Relaxed structures from a DFT study of Se on O's site in Dy2O3 (Ia-3)

They can include metastable forms and reference structures, such as a clean host or a free molecule. Learned potentials proposed many of the starting structures, and made any amorphous part.

A periodic cell (Dy64O95Se, charge +6), relaxed in r2SCAN with forces of up to 0.10 eV/Å left:
160
Lattice="-10.5989 -10.5989 0 -10.5989 0 -10.5989 0 -10.5989 -10.5989" pbc="T T T"
O -12.102 -11.965 -20.133
O -14.867 -14.411 -19.823
O -17.269 -16.974 -19.525
Dy -13.604 -15.887 -18.557
Dy -12.913 -10.587 -18.575
Dy -15.892 -13.243 -18.216
Dy -10.615 -7.859 -18.212
O -14.532 -11.648 -17.416
O -16.944 -19.569 -17.293
O -11.65 -12.091 -17.265
O -15.06 -17.311 -17.189
O -17.235 -15.089 -17.232
O -19.629 -17.214 -17.075
O -14.338 -14.457 -16.979
Dy -17.413 -17.386 -16.93
O -8.946 -9.69 -16.887
O -11.965 -9.234 -16.932
Dy -13.256 -18.212 -15.892
Dy -18.554 -13.59 -15.869
Dy -13.255 -12.879 -15.903
Dy -10.744 -10.749 -15.884
Dy -15.564 -15.542 -15.567
Se -8.153 -8.807 -15.622
O -14.509 -19.81 -14.851
O -9.121 -12.042 -14.87
O -14.379 -9.255 -14.882
O -17.184 -17.116 -14.841
O -12.137 -14.532 -14.841
O -6.937 -9.65 -14.677
O -11.642 -6.773 -14.605
O -11.654 -17.419 -14.531
O -14.844 -12.116 -14.52
O -19.834 -14.898 -14.398
O -9.245 -14.876 -14.403
O -16.965 -14.309 -14.441
O -11.96 -11.671 -14.373
O -9.413 -9.13 -14.41
O -14.451 -16.967 -14.305
Dy -15.831 -18.476 -13.572
Dy -10.643 -13.343 -13.589
Dy -8.293 -10.922 -13.315
Dy -13.581 -10.598 -13.261
Dy -12.956 -5.241 -13.287
Dy -18.207 -15.874 -13.224
Dy -12.851 -15.925 -13.195
Dy -2.998 -10.603 -13.249
Dy -10.743 -7.774 -12.998
Dy -10.588 -18.572 -12.911
Dy -5.283 -13.284 -12.932
Dy -15.905 -13.194 -12.845
O -6.668 -11.64 -12.163
O -11.795 -9.527 -12.15
O -11.984 -20.158 -12.082
O -9.227 -16.958 -12.081
O -14.53 -14.857 -12.126
O -17.267 -11.626 -12.059
O -9.198 -6.536 -12.095
O -11.641 -14.394 -11.955
O -9.568 -11.988 -11.976
O -14.771 -9.103 -11.984
O -4.282 -9.1 -11.981
O -6.341 -6.782 -11.975
O -11.661 -3.807 -11.972
O -20.153 -12.095 -11.938
O -3.819 -11.975 -11.665
O -12.107 -6.641 -11.717
O -12.088 -17.289 -11.626
O -17.42 -14.529 -11.617
O -6.798 -14.52 -11.62
O -14.36 -11.959 -11.649
Dy -10.605 -21.185 -10.599
Dy -7.954 -18.223 -10.598
Dy -15.865 -15.884 -10.613
Dy -10.633 -15.916 -10.626
Dy -5.302 -15.887 -10.597
Dy -13.275 -13.618 -10.603
Dy -18.556 -12.901 -10.59
Dy -7.937 -12.884 -10.593
Dy -15.861 -10.612 -10.635
Dy -5.279 -10.609 -10.601
Dy -13.188 -8.284 -10.635
Dy -2.653 -8.291 -10.599
Dy -10.621 -5.276 -10.586
Dy -13.257 -2.979 -10.597
Dy -10.764 -10.732 -10.505
Dy -7.857 -7.471 -10.477
O -9.179 -14.438 -9.654
O -6.925 -9.265 -9.675
O -17.316 -9.223 -9.559
O -14.359 -6.692 -9.571
O -3.819 -6.678 -9.56
O -9.134 -3.913 -9.561
O -12.146 -11.989 -9.54
O -9.552 -17.333 -9.231
O -14.86 -14.415 -9.242
O -16.927 -12.077 -9.217
O -6.361 -12.112 -9.237
O -14.437 -9.593 -9.165
O -11.606 -9.128 -9.245
O -1.033 -9.07 -9.195
O -9.565 -6.783 -9.222
O -11.98 -14.849 -9.097
O -9.275 -11.633 -9.13
O -3.953 -9.562 -9.107
O -6.673 -6.334 -9.099
O -11.983 -4.274 -9.111
O -9.222 -0.965 -9.006
Dy -15.744 -8.033 -8.451
Dy -10.65 -13.241 -8.271
Dy -5.287 -7.96 -8.277
Dy -10.604 -2.656 -8.3
Dy -8.395 -15.724 -8.142
Dy -18.104 -10.649 -7.997
Dy -2.998 -5.305 -7.966
Dy -12.898 -10.596 -7.901
Dy -7.645 -10.611 -7.943
Dy -8.33 -5.284 -7.92
Dy -10.6 -7.957 -7.593
Dy -5.292 -2.697 -7.617
O -14.527 -11.648 -6.829
O -9.246 -9.567 -6.789
O -12.04 -6.37 -6.784
O -1.35 -6.36 -6.839
O -6.682 -4.273 -6.805
O -9.529 -14.369 -6.711
O -11.661 -12.093 -6.666
O -6.363 -9.139 -6.709
O -4.251 -6.824 -6.691
O -9.578 -3.809 -6.676
O -6.798 -12.036 -6.374
O -3.808 -3.943 -6.353
O -12.127 -9.223 -6.323
O -9.131 -6.676 -6.342
O -6.772 -1.374 -6.346
Dy -15.809 -10.653 -5.39
Dy -10.587 -15.847 -5.337
Dy -13.238 -12.928 -5.3
Dy -10.595 -10.603 -5.272
Dy -5.322 -10.611 -5.304
Dy -7.952 -8.296 -5.295
Dy -2.676 -7.627 -5.327
Dy -10.62 -5.323 -5.305
Dy -5.31 -5.324 -5.303
Dy -7.935 -3.047 -5.331
O -1.477 -3.929 -4.283
O -9.106 -11.99 -4.237
O -6.79 -6.687 -4.236
O -4.28 -1.482 -3.962
O -9.54 -9.118 -3.917
O -6.354 -3.821 -3.93
O -11.988 -11.657 -3.795
O -6.657 -9.564 -3.805
O -3.915 -6.368 -3.835
Dy -10.603 -13.236 -2.971
Dy -5.294 -7.955 -2.986
Dy -8.284 -10.598 -2.64
Dy -7.617 -5.321 -2.642
O -3.945 -4.268 -1.489
O -6.337 -6.812 -1.327
O -9.095 -9.227 -1.018

A periodic cell (Dy32O47Se, charge +5, atomic moments summing to 0.8 μB), relaxed in r2SCAN with forces of up to 0.24 eV/Å left:
80
Lattice="0 0 -10.5989 0 10.5989 0 10.5989 0 0" pbc="T T T"
Dy 7.892 2.382 -10.554
Dy 7.957 7.622 -10.59
Dy 0.008 5.345 -10.514
Dy 2.729 8.242 -10.53
Dy 5.336 10.595 -10.53
Dy 0.087 10.595 -10.397
O 3.766 1.37 -9.622
O 6.821 3.947 -9.571
O 9.148 9.277 -9.583
O 1.506 6.69 -9.538
O 9.554 1.528 -9.286
O 1.068 3.798 -9.244
O 6.351 6.812 -9.228
O 4.256 9.121 -9.201
O 6.675 1.092 -9.108
O 3.921 4.263 -9.137
O 9.224 6.364 -9.092
O 1.378 9.583 -9.018
Dy 5.32 2.708 -8.326
Dy 0 7.902 -8.303
Dy 3.039 0.021 -7.964
Dy 8.231 0.011 -7.992
Dy 2.338 5.324 -7.955
Dy 7.613 5.313 -7.955
Dy 0.004 2.712 -7.627
Dy 5.293 7.938 -7.627
O 9.229 4.254 -6.805
O 3.923 6.37 -6.773
O 6.65 9.558 -6.822
O 1.435 1.121 -6.733
O 4.309 1.536 -6.738
O 6.349 3.816 -6.687
O 1.063 6.849 -6.668
O 9.486 9.033 -6.709
O 9.154 1.311 -6.357
O 1.499 3.964 -6.361
O 6.809 6.688 -6.357
O 3.772 9.266 -6.329
Dy 0.058 10.451 -5.703
Dy 2.853 2.445 -5.478
Dy 5.305 0.013 -5.374
Dy 0.002 5.345 -5.367
Dy 7.867 8.236 -5.358
Dy 7.949 2.982 -5.331
Dy 5.335 5.328 -5.309
Dy 2.698 7.614 -5.327
O 6.723 1.397 -4.281
O 3.849 3.977 -4.277
O 9.126 6.755 -4.224
O 1.397 9.406 -4.164
O 9.639 3.801 -3.97
O 6.345 9.119 -3.954
O 3.815 1.143 -3.885
O 4.279 6.833 -3.935
O 6.718 4.263 -3.832
O 1.408 6.348 -3.824
O 9.267 9.71 -3.675
Dy 5.304 2.732 -3.01
Dy 0.073 7.762 -2.939
Se 10.421 0.175 -2.825
Dy 7.319 0.016 -2.658
Dy 8.265 5.341 -2.669
Dy 3.058 5.35 -2.659
Dy 2.608 10.514 -2.592
Dy 5.35 7.891 -2.299
Dy 0.024 3.02 -2.241
O 9.269 0.948 -1.708
O 1.412 4.399 -1.462
O 6.711 6.34 -1.489
O 1.407 1.385 -1.378
O 6.351 1.517 -1.367
O 4.267 3.837 -1.388
O 9.577 6.775 -1.356
O 4.02 9.513 -1.448
O 1.088 9.079 -1.302
O 9.126 3.918 -1.057
O 3.843 6.697 -1.037
O 6.791 9.231 -1.032
Dy 2.7 3.042 -0.007
Dy 5.317 5.327 0

A periodic cell (Dy32O47Se, charge +5, atomic moments summing to 0.8 μB), relaxed in r2SCAN with forces of up to 0.16 eV/Å left:
80
Lattice="0 0 -10.5989 0 10.5989 0 10.5989 0 0" pbc="T T T"
Dy 5.288 0.015 -10.565
Dy 5.3 5.329 -10.57
Dy 7.935 7.563 -10.592
Dy 0.034 0.05 -10.528
Dy 7.956 2.332 -10.546
Dy 2.673 8.255 -10.539
O 3.815 1.435 -9.605
O 6.8 3.954 -9.563
O 9.105 9.24 -9.612
O 1.459 6.69 -9.531
O 1.068 3.823 -9.216
O 9.182 6.272 -9.159
O 6.321 6.808 -9.197
O 4.226 9.155 -9.184
O 6.669 1.064 -9.129
O 9.557 1.517 -9.15
O 3.916 4.288 -9.093
O 1.289 9.639 -8.729
Dy 10.483 7.84 -8.418
Dy 5.347 2.717 -8.329
Dy 3.122 0.117 -8.027
Dy 7.591 5.327 -7.962
Dy 2.367 5.352 -7.974
Dy 8.242 10.569 -8.023
Dy 0.077 2.73 -7.598
Dy 5.292 7.938 -7.622
O 9.277 4.326 -6.785
O 6.598 9.576 -6.777
O 4.373 1.546 -6.671
O 6.349 3.849 -6.672
O 3.94 6.367 -6.733
O 9.438 9.058 -6.742
O 1.466 1.138 -6.648
O 1.039 7.177 -6.577
O 9.1 1.45 -6.368
O 1.557 4.048 -6.342
O 6.795 6.696 -6.322
O 3.666 9.312 -6.276
Dy 0.818 9.71 -6.191
Dy 2.867 2.45 -5.431
Dy 7.993 3.23 -5.351
Dy 5.335 5.321 -5.263
Dy 0.044 5.434 -5.296
Dy 7.883 8.284 -5.298
Dy 5.224 10.508 -5.307
Dy 2.799 7.53 -5.176
Se 9.399 0.66 -4.694
O 7.678 1.086 -4.377
O 3.829 3.987 -4.205
O 9.124 6.759 -4.221
O 1.548 9.278 -4.201
O 9.671 3.868 -3.956
O 6.325 9.183 -3.856
O 3.888 1.141 -3.826
O 6.707 4.153 -3.783
O 1.4 6.406 -3.757
O 4.339 6.764 -3.848
O 9.212 9.64 -3.747
Dy 5.219 2.755 -2.864
Dy 0.051 7.96 -2.921
Dy 2.971 5.333 -2.595
Dy 8.304 5.355 -2.639
Dy 2.419 10.512 -2.549
Dy 7.587 10.49 -2.357
Dy 10.485 2.738 -2.232
Dy 5.311 7.927 -2.249
O 1.343 4.253 -1.505
O 6.682 6.324 -1.489
O 3.936 9.543 -1.451
O 9.235 1.026 -1.396
O 6.355 1.468 -1.431
O 9.569 6.802 -1.372
O 4.235 3.838 -1.343
O 1.087 9.119 -1.264
O 1.488 1.41 -1.224
O 9.113 3.917 -1.065
O 3.787 6.695 -0.992
O 6.729 9.17 -0.908
Dy 2.62 3.019 -0.012
Dy 0.01 5.295 -0.01

A periodic cell (Dy64O95Se, charge +5, atomic moments summing to 0.8 μB), relaxed in r2SCAN:
160
Lattice="-10.5989 -10.5989 0 -10.5989 0 -10.5989 0 -10.5989 -10.5989" pbc="T T T"
O -12.14 -11.986 -20.176
O -14.886 -14.387 -19.827
O -17.28 -16.916 -19.69
Dy -12.958 -10.683 -18.62
Dy -13.629 -15.891 -18.546
Dy -15.949 -13.23 -18.219
Dy -10.54 -7.888 -18.215
O -17.285 -14.823 -17.373
O -11.676 -12.148 -17.353
O -14.551 -11.629 -17.394
O -16.868 -19.675 -17.328
O -14.879 -17.358 -17.262
O -9.152 -9.496 -17.319
O -19.698 -17.244 -16.937
O -14.411 -14.494 -16.95
Dy -9.647 -11.558 -16.87
O -12.041 -9.399 -16.608
Dy -18.336 -18.767 -16.068
Dy -13.321 -12.918 -15.966
Dy -13.283 -18.189 -15.886
Dy -10.649 -15.864 -15.893
Dy -15.895 -15.841 -15.873
Dy -18.574 -13.552 -15.876
Dy -5.321 -10.606 -15.872
Se -11.301 -9.865 -15.121
O -17.382 -17.22 -14.863
O -14.414 -9.199 -14.867
O -14.496 -19.819 -14.843
O -12.088 -14.387 -14.806
O -9.095 -11.989 -14.818
O -11.978 -11.358 -14.59
O -11.662 -17.324 -14.523
O -16.965 -14.367 -14.509
O -14.801 -12.078 -14.514
O -6.876 -9.478 -14.471
O -11.571 -6.871 -14.542
O -14.543 -16.927 -14.372
O -19.862 -14.836 -14.396
O -9.223 -14.848 -14.359
Dy -15.922 -18.507 -13.57
Dy -10.545 -13.322 -13.546
Dy -18.233 -15.86 -13.251
Dy -12.929 -15.875 -13.22
Dy -8.206 -10.711 -13.171
Dy -3.013 -10.579 -13.225
Dy -13.732 -10.54 -13.178
Dy -12.923 -5.252 -13.238
Dy -10.628 -18.522 -12.893
Dy -5.288 -13.259 -12.878
Dy -15.909 -13.245 -12.903
Dy -10.709 -7.842 -12.782
O -9.251 -16.931 -12.066
O -14.542 -14.831 -12.07
O -17.286 -11.642 -12.08
O -6.673 -11.649 -12.083
O -12.001 -9.582 -12.132
O -9.259 -6.33 -12.103
O -11.988 -20.14 -12.022
O -11.641 -14.381 -11.952
O -9.551 -12.102 -11.963
O -14.878 -9.095 -11.979
O -4.283 -9.076 -11.952
O -6.381 -6.762 -11.973
O -11.667 -3.809 -11.969
O -20.179 -12.082 -11.873
O -9.133 -9.209 -11.858
O -12.13 -17.253 -11.623
O -17.421 -14.499 -11.628
O -6.804 -14.518 -11.622
O -14.416 -11.957 -11.632
O -3.829 -11.961 -11.642
O -12.102 -6.682 -11.646
Dy -7.965 -18.171 -10.599
Dy -10.631 -15.886 -10.574
Dy -5.32 -15.883 -10.588
Dy -13.264 -13.577 -10.575
Dy -18.541 -12.914 -10.593
Dy -15.893 -10.596 -10.619
Dy -10.619 -10.613 -10.58
Dy -5.308 -10.586 -10.568
Dy -0.019 -10.556 -10.569
Dy -13.277 -8.297 -10.566
Dy -2.685 -8.272 -10.57
Dy -7.957 -7.604 -10.622
Dy -10.596 -5.3 -10.615
Dy -5.315 -5.294 -10.598
Dy -13.305 -3.003 -10.63
Dy -7.965 -12.928 -10.546
O -12.108 -11.945 -9.558
O -17.34 -9.163 -9.625
O -6.838 -9.217 -9.57
O -14.393 -6.659 -9.572
O -9.142 -3.919 -9.556
O -9.132 -14.515 -9.532
O -3.845 -6.664 -9.534
O -9.57 -17.39 -9.191
O -14.883 -14.392 -9.204
O -16.953 -12.054 -9.219
O -6.379 -12.075 -9.216
O -11.647 -9.089 -9.241
O -9.56 -6.788 -9.238
O -12.036 -4.327 -9.172
O -11.997 -14.842 -9.078
O -9.258 -11.622 -9.104
O -3.953 -9.56 -9.08
O -14.531 -9.541 -9.119
O -1.093 -9.123 -9.074
O -6.715 -6.332 -9.105
O -9.292 -0.995 -8.801
Dy -10.719 -2.783 -8.44
Dy -10.633 -13.225 -8.267
Dy -15.849 -7.885 -8.335
Dy -5.344 -7.943 -8.283
Dy -18.055 -10.497 -8.087
Dy -8.292 -5.291 -7.966
Dy -3.003 -5.305 -7.952
Dy -8.284 -15.841 -7.944
Dy -12.939 -10.583 -7.931
Dy -7.651 -10.569 -7.933
Dy -10.627 -7.919 -7.601
Dy -5.316 -2.672 -7.619
O -14.625 -11.634 -6.787
O -9.262 -9.507 -6.778
O -1.396 -6.447 -6.783
O -11.996 -6.29 -6.774
O -6.684 -4.259 -6.758
O -9.576 -14.382 -6.657
O -11.699 -12.074 -6.659
O -6.378 -9.083 -6.657
O -4.276 -6.8 -6.661
O -9.575 -3.529 -6.618
O -3.825 -3.927 -6.35
O -6.824 -11.944 -6.337
O -12.131 -9.197 -6.342
O -9.131 -6.576 -6.335
O -7.078 -1.318 -6.32
Dy -10.598 -15.851 -5.304
Dy -13.28 -12.898 -5.289
Dy -10.631 -10.573 -5.279
Dy -5.353 -10.583 -5.302
Dy -7.991 -8.258 -5.285
Dy -5.293 -5.318 -5.298
Dy -2.75 -7.516 -5.25
Dy -7.823 -3.139 -5.198
O -1.525 -3.936 -4.253
O -9.136 -11.947 -4.209
O -6.805 -6.657 -4.24
O -9.582 -9.079 -3.901
O -6.281 -3.863 -3.87
O -4.315 -1.475 -3.919
O -12.012 -11.635 -3.787
O -6.695 -9.538 -3.788
O -3.91 -6.34 -3.806
Dy -10.623 -13.217 -2.963
Dy -5.352 -7.93 -2.988
Dy -8.315 -10.575 -2.624
Dy -7.607 -5.326 -2.594
O -3.932 -4.265 -1.504
O -6.356 -6.789 -1.362
O -9.136 -9.208 -0.993

A periodic cell (Dy32O47Se, charge +6), relaxed in HSE06 with forces of up to 0.19 eV/Å left:
80
Lattice="0 0 -10.5989 0 10.5989 0 10.5989 0 0" pbc="T T T"
Dy 5.24 0.003 -10.576
Dy 7.949 2.305 -10.557
Dy 5.289 5.31 -10.594
Dy 2.672 8.231 -10.574
Dy 0.052 0.038 -10.529
O 9.087 9.225 -9.674
O 3.782 1.417 -9.603
O 6.795 3.923 -9.599
O 1.466 6.673 -9.568
O 1.054 3.794 -9.227
O 9.174 6.242 -9.183
O 6.31 6.793 -9.222
O 4.187 9.133 -9.209
O 6.647 1.037 -9.147
O 9.521 1.481 -9.087
O 3.903 4.279 -9.113
O 1.227 9.665 -8.686
Dy 5.322 2.697 -8.356
Dy 10.484 7.813 -8.444
Dy 8.209 10.485 -8.078
Dy 3.103 0.094 -8.009
Dy 7.572 5.309 -8.007
Dy 2.35 5.358 -7.985
Dy 5.265 7.936 -7.653
Dy 0.102 2.728 -7.613
O 9.253 4.26 -6.818
O 3.917 6.378 -6.77
O 9.379 8.961 -6.821
O 6.577 9.579 -6.787
O 1.492 1.157 -6.667
O 4.39 1.524 -6.672
O 6.31 3.84 -6.706
O 1.011 7.101 -6.617
O 6.781 6.673 -6.364
O 1.55 4.042 -6.341
O 3.68 9.295 -6.291
Dy 0.672 9.799 -6.211
O 9.368 1.081 -6.07
Dy 2.883 2.451 -5.441
Dy 7.927 3.259 -5.389
Dy 7.851 8.255 -5.361
Dy 5.295 5.337 -5.302
Dy 0.034 5.42 -5.33
Dy 5.19 10.49 -5.307
Dy 2.745 7.556 -5.231
Se 9.357 0.885 -4.387
O 7.708 1.279 -4.201
O 3.838 3.985 -4.218
O 9.123 6.796 -4.226
O 1.5 9.315 -4.248
O 9.286 9.831 -4.066
O 9.655 3.804 -4.001
O 4.307 6.793 -3.9
O 6.395 9.206 -3.851
O 3.894 1.143 -3.826
O 6.71 4.196 -3.84
O 1.378 6.409 -3.769
Dy 5.245 2.751 -2.889
Dy 0.066 7.945 -2.946
Dy 8.306 5.349 -2.659
Dy 2.973 5.324 -2.627
Dy 2.415 10.52 -2.574
Dy 5.3 7.902 -2.284
Dy 7.551 10.434 -2.307
Dy 10.518 2.76 -2.231
O 9.261 0.978 -1.477
O 1.355 4.261 -1.52
O 6.675 6.301 -1.527
O 3.926 9.524 -1.497
O 6.355 1.425 -1.442
O 4.248 3.817 -1.372
O 9.575 6.801 -1.396
O 1.075 9.118 -1.284
O 1.488 1.406 -1.231
O 9.104 3.901 -1.077
O 3.787 6.683 -1.028
O 6.688 9.135 -0.888
Dy 2.634 3.015 -0.031
Dy 0.007 5.286 -0.027
Dy 7.924 7.527 -0.016

A periodic cell (Dy32O47Se, charge +5, net moment 1 μB), relaxed in HSE06 with forces of up to 0.15 eV/Å left:
80
Lattice="0 0 -10.5989 0 10.5989 0 10.5989 0 0" pbc="T T T"
Dy 5.335 0.008 -10.581
Dy 0.019 5.302 -10.593
Dy 5.317 5.311 -10.591
Dy 0.029 0.031 -10.535
Dy 7.946 2.314 -10.533
Dy 2.697 8.255 -10.545
O 3.852 1.429 -9.632
O 6.818 3.94 -9.559
O 9.09 9.234 -9.597
O 1.483 6.686 -9.539
O 1.07 3.804 -9.207
O 6.327 6.819 -9.206
O 4.25 9.15 -9.205
O 6.685 1.042 -9.088
O 9.54 1.482 -9.077
O 3.924 4.291 -9.094
O 9.185 6.267 -9.148
O 1.297 9.633 -8.766
Dy 10.494 7.828 -8.423
Dy 5.345 2.711 -8.33
Dy 3.139 0.121 -8.053
Dy 7.6 5.295 -7.951
Dy 2.366 5.358 -7.965
Dy 8.256 10.509 -8.01
Dy 0.087 2.737 -7.607
Dy 5.275 7.943 -7.626
O 9.229 4.202 -6.765
O 9.494 9.036 -6.751
O 6.593 9.577 -6.79
O 1.45 1.136 -6.695
O 4.344 1.543 -6.701
O 6.341 3.824 -6.659
O 3.942 6.366 -6.744
O 1.034 7.097 -6.597
O 6.812 6.696 -6.353
O 1.528 4.051 -6.334
O 3.567 9.309 -6.304
Dy 0.895 9.69 -6.233
O 9.238 1.178 -5.956
Dy 2.854 2.448 -5.452
Dy 7.885 8.278 -5.359
Dy 5.35 5.33 -5.278
Dy 0.002 5.387 -5.31
Dy 5.26 10.59 -5.27
Dy 7.863 3.097 -5.243
Dy 2.792 7.512 -5.185
Se 9.838 0.808 -4.418
O 6.763 1.391 -4.264
O 3.845 3.985 -4.248
O 9.132 6.8 -4.203
O 1.514 9.254 -4.19
O 9.274 9.87 -3.998
O 9.663 3.776 -3.947
O 4.343 6.775 -3.863
O 6.391 9.135 -3.902
O 3.76 1.139 -3.84
O 6.72 4.271 -3.782
O 1.39 6.363 -3.755
Dy 5.272 2.695 -2.97
Dy 0.086 7.909 -2.926
Dy 3.023 5.309 -2.599
Dy 8.308 5.364 -2.626
Dy 7.486 0.066 -2.544
Dy 2.418 10.507 -2.542
Dy 5.345 7.936 -2.275
Dy 10.517 2.781 -2.164
O 9.24 1.011 -1.474
O 1.373 4.28 -1.483
O 6.7 6.339 -1.492
O 3.96 9.545 -1.473
O 6.341 1.525 -1.356
O 4.264 3.828 -1.363
O 9.588 6.811 -1.354
O 1.072 9.102 -1.259
O 1.485 1.4 -1.193
O 9.106 3.929 -1.027
O 3.814 6.701 -1.005
O 6.801 9.236 -1.021
Dy 2.673 3.021 -0.021
Dy 7.923 7.59 -0.01

A periodic cell (Dy32O47Se, charge +4), relaxed in HSE06 with forces of up to 0.16 eV/Å left:
80
Lattice="0 0 -10.5989 0 10.5989 0 10.5989 0 0" pbc="T T T"
Dy 5.369 0.009 -10.588
Dy 5.311 5.316 -10.588
Dy 0.016 0.035 -10.532
Dy 7.95 2.313 -10.531
Dy 2.687 8.266 -10.539
O 3.864 1.431 -9.655
O 9.091 9.241 -9.566
O 6.815 3.953 -9.549
O 1.488 6.679 -9.544
O 1.06 3.806 -9.205
O 6.332 6.822 -9.201
O 4.273 9.142 -9.214
O 6.691 1.049 -9.076
O 9.543 1.49 -9.079
O 3.916 4.287 -9.092
O 9.195 6.275 -9.141
O 1.326 9.616 -8.818
Dy 10.511 7.843 -8.407
Dy 5.348 2.715 -8.327
Dy 3.146 0.117 -8.078
Dy 2.351 5.353 -7.956
Dy 8.27 10.541 -7.962
Dy 7.611 5.297 -7.938
Dy 0.067 2.727 -7.6
Dy 5.288 7.941 -7.62
O 1.487 1.154 -6.768
O 9.224 4.207 -6.754
O 3.959 6.349 -6.752
O 6.593 9.579 -6.78
O 4.345 1.541 -6.708
O 9.53 9.047 -6.73
O 6.36 3.811 -6.646
O 1.051 7.06 -6.607
O 1.513 4.043 -6.323
O 6.822 6.699 -6.344
O 3.538 9.305 -6.314
Dy 0.934 9.735 -6.176
O 9.148 1.204 -6.036
Dy 2.851 2.453 -5.465
Dy 5.371 5.319 -5.267
Dy 10.585 5.393 -5.304
Dy 7.902 8.302 -5.341
Dy 5.243 10.587 -5.265
Dy 7.895 3.054 -5.218
Dy 2.793 7.486 -5.185
Se 9.914 0.724 -4.525
O 6.692 1.394 -4.257
O 3.837 3.989 -4.252
O 9.119 6.804 -4.202
O 1.58 9.202 -4.162
O 3.723 1.142 -3.852
O 9.637 3.856 -3.928
O 4.351 6.765 -3.857
O 6.372 9.142 -3.907
O 9.26 9.799 -3.942
O 6.709 4.257 -3.76
O 1.378 6.363 -3.756
Dy 5.261 2.688 -2.967
Dy 0.065 7.938 -2.937
Dy 7.532 0.092 -2.589
Dy 3.006 5.309 -2.598
Dy 8.307 5.364 -2.629
Dy 2.417 10.502 -2.537
Dy 5.349 7.946 -2.275
Dy 10.473 2.745 -2.206
O 1.353 4.256 -1.501
O 6.694 6.352 -1.477
O 3.966 9.554 -1.464
O 9.219 1.027 -1.405
O 6.344 1.536 -1.355
O 4.247 3.835 -1.357
O 9.584 6.82 -1.352
O 1.066 9.107 -1.262
O 1.468 1.399 -1.203
O 9.101 3.927 -1.033
O 3.807 6.705 -1.005
O 6.829 9.25 -1.048
Dy 2.653 3.017 -0.028
Dy 0.016 5.299 -0.007
Dy 7.933 7.606 -0.002

A periodic cell (Dy32O47Se, charge +3, net moment 1 μB), relaxed in HSE06 with forces of up to 0.12 eV/Å left:
80
Lattice="0 0 -10.5989 0 10.5989 0 10.5989 0 0" pbc="T T T"
Dy 5.366 0.021 -10.59
Dy 5.314 5.324 -10.585
Dy 10.597 0.032 -10.54
Dy 7.955 2.321 -10.542
Dy 2.691 8.272 -10.531
O 3.858 1.432 -9.641
O 1.484 6.677 -9.553
O 9.094 9.242 -9.564
O 6.818 3.967 -9.547
O 1.069 3.811 -9.211
O 9.194 6.282 -9.151
O 6.334 6.84 -9.201
O 4.282 9.148 -9.21
O 6.691 1.06 -9.077
O 9.568 1.514 -9.145
O 3.921 4.29 -9.095
O 1.327 9.616 -8.826
Dy 10.514 7.849 -8.41
Dy 5.352 2.722 -8.322
Dy 3.138 0.111 -8.062
Dy 2.346 5.349 -7.962
Dy 7.608 5.319 -7.932
Dy 8.285 10.591 -7.939
Dy 0.035 2.714 -7.577
Dy 5.304 7.961 -7.602
O 1.498 1.149 -6.767
O 9.232 4.28 -6.767
O 3.973 6.347 -6.765
O 6.614 9.597 -6.763
O 4.337 1.554 -6.704
O 6.367 3.823 -6.652
O 9.508 9.025 -6.724
O 1.055 7.044 -6.62
O 9.149 1.396 -6.299
O 1.519 4.036 -6.333
O 6.831 6.721 -6.321
O 3.58 9.297 -6.321
Dy 0.874 9.77 -6.143
Dy 2.83 2.448 -5.455
Dy 5.383 5.318 -5.265
Dy 10.59 5.386 -5.303
Dy 7.927 8.314 -5.29
Dy 5.244 10.596 -5.267
Dy 7.929 3.024 -5.247
Dy 2.792 7.483 -5.204
Se 9.786 0.61 -4.501
O 6.658 1.407 -4.261
O 3.838 3.99 -4.258
O 9.124 6.761 -4.205
O 1.601 9.176 -4.176
O 9.632 3.843 -3.935
O 4.355 6.771 -3.861
O 6.357 9.154 -3.902
O 3.711 1.141 -3.845
O 6.706 4.254 -3.76
O 1.405 6.338 -3.776
O 9.313 9.61 -3.65
Dy 5.261 2.691 -2.974
Dy 0.081 7.906 -2.907
Dy 7.538 0.097 -2.599
Dy 3.012 5.306 -2.604
Dy 8.307 5.344 -2.635
Dy 2.386 10.501 -2.551
Dy 5.343 7.956 -2.271
Dy 10.476 2.707 -2.235
O 1.354 4.245 -1.516
O 6.692 6.358 -1.483
O 3.957 9.567 -1.467
O 9.206 1.042 -1.396
O 6.335 1.546 -1.353
O 4.251 3.84 -1.353
O 9.58 6.797 -1.344
O 1.081 9.092 -1.252
O 1.471 1.392 -1.189
O 9.106 3.916 -1.051
O 3.806 6.709 -1.006
O 6.818 9.256 -1.044
Dy 2.649 3.017 -0.028
Dy 0.011 5.275 -0.007
Dy 7.938 7.615 -0.009
